{"formula": "(201) Ni₂MgY₂ surface", "sg": "P4/mbm", "case": "NSP calculation", "xc": "r²SCAN", "work function [eV]": 3.4}
{"formula": "(101̄0) GaAu₅ surface", "sg": "P6₃/mcm", "xc": "r²SCAN", "work function [eV]": 4.7}
{"formula": "(001) Al₄Ir₄Ba surface", "sg": "P4/nmm", "xc": "r²SCAN", "work function [eV]": 1.9}
{"formula": "α-VIr", "sg": "Cmmm", "case": "(110) surface", "xc": "r2SCAN+rVV10", "work function [eV]": 4.6}
{"formula": "(100) AuCd-type PtMo surface", "xc": "r2SCAN+rVV10", "work function [eV]": 5.2}
{"formula": "(111) PbPd₂Li surface", "sg": "Fm3̄m", "xc": "GGA-PBE", "work function [eV]": 3.2}
{"formula": "BaAlSi", "sg": "P63/mmc", "case": "(10-12) surface", "xc": "GGA-PBE", "work function [eV]": 3.2}
{"formula": "BaNiSn2", "sg": "Cmcm", "case": "(010) surface, no spin", "xc": "r²SCAN", "work function [eV]": 3.5}
{"formula": "(331) NaCl-type indium(II) selenide surface", "xc": "r²SCAN", "work function [eV]": 4.2, "experimental value": "InSe (R3m): work function 4.5 eV ((001) face, XPS secondary-electron cutoff)"}
{"formula": "(0001) Pt₃Ba surface", "sg": "R3̄m", "xc": "r²SCAN", "work function [eV]": 2.3}
{"formula": "(131) Nb₃B₃C surface", "sg": "Cmcm", "xc": "r²SCAN", "work function [eV]": 4.1}
{"formula": "(010) AuNi₂Mg₃La₃ surface", "sg": "Pnma", "case": "NSP calculation", "xc": "r²SCAN", "work function [eV]": 3.0}
{"formula": "(001) AlRu₂La₂ surface", "sg": "Immm", "xc": "r²SCAN", "work function [eV]": 2.3}
{"formula": "(111) orthorhombic chromium monoboride surface", "xc": "r²SCAN", "work function [eV]": 5.2, "experimental value": "CrB (Cmcm): work function 3.02 eV (extrapolated to 0 K from linear high-temperature dependence)"}
{"formula": "(0001) Au₃Th₂BaSi₃ surface", "sg": "P6̄m2", "xc": "GGA-PBE", "work function [eV]": 1.6}
{"formula": "(100) C15 Rh₂Lu surface", "xc": "GGA-PBE", "work function [eV]": 3.8}